Simulation summary

Formula & Symmetry & Case & experimental value & Method & Cell volume per atom [Å³ per atom] \\
\hline
2H-Ge & - & - & Ge (Fd-3m): volume = 22.63 Å³/atom (298 K, diffraction) & GFN1-xTB (tight binding) & 24.3 \\
Bi2Te3 & R-3m & - & volume = 33.87 Å³/atom (diffraction) & PBE+D3(BJ) & 33.4 \\
body-centered cubic Ta & - & (001) biaxial strain, ε = +1% & unstrained Ta (Im-3m): volume = 18.06 Å³/atom (diffraction) & DFT-PBEsol & 17.8 \\
alpha-quartz SiO2 & P3121 & +2.4% biaxial strain in the (0001) plane & unstrained SiO2 (P3221): volume = 12.57 Å³/atom (diffraction) & PET-OMat-S (machine-learned potential) & 13.8 \\